Calculated properties

trigonal CdZnSeTe (11-20) (P3m1), 4.4-Å-thick slab by PBE+D3(BJ) → E_vac − E_VBM 5.77 eV
tetragonal MnZnS2 (P4/mmm), substitutional Cu impurity at the Mn site (CuMn), 1-in-8 replacement by SevenNet-l3i5 (machine-learned potential) → substitutional energy 0.91 eV
LiSi2N3 (Cmc21), (110) surface, 13.8 Å film by DFT-PBEsol → calculated band gap Eg 3.72 eV; vs measured: bulk LiSi2N3 (Cmc21): band gap 6.4 eV (powder)
orthorhombic SnGeO4 (100) (Cmmm), 16.3-Å-thick slab by PBE0@PBE → calculated band gap Eg 2.74 eV
rhombohedral HfZrCN (R3m), neutral N on the C site (NC), 28-atom supercell at +2% equibiaxial strain parallel to (0001), pure elements as reservoirs by DFT-PBE → E_f -1.51 eV
trigonal HfZr2S6 (10-10) (P-3m1), 8.1-Å-thick slab by DFT-PBEsol → E_vac − E_VBM 6.30 eV
vacancy-ordered double perovskite cesium hexachlorostannate by DFT (LDA) (remark: doubtful: it includes the strain energy of another functional's geometry) → formation enthalpy -1.74 eV/atom
orthorhombic Ga4Se3S (Imm2), neutral Se vacancy defect (VSe) (site 1 of 3), 32-atom host supercell by PBE+D3(BJ) → calculated largest gap near EF 0.319 eV, calculated gap between the highest occupied and lowest unoccupied levels 0.319 eV
NiAs-type aluminum arsenide (P63/mmc) by revPBE+D3(BJ) (remark: doubtful) → average DOS within approximately ±0.4 eV of the Fermi level 0.213 states/eV per atom
Al2AsSb (R3m), neutral Li interstitial, 28-atom cell, from the pure elements by SCAN (remark: doubtful: it includes the strain energy of another functional's geometry) → E_f 0.34 eV
Mg3CdHgSSe4 (Pm) by PET-OMAD-S (machine-learned potential) → transverse acoustic velocity vT in polycrystalline form 1.694 km s⁻¹, Debye temperature ΘD from the average sound velocity 191.3 K
Tl3VS4 (I-43m) by MACE-MPA-0 (machine-learned potential) → volume per atom 27.3 A^3/atom; vs measured: volume 26.41 Å³/atom (diffraction)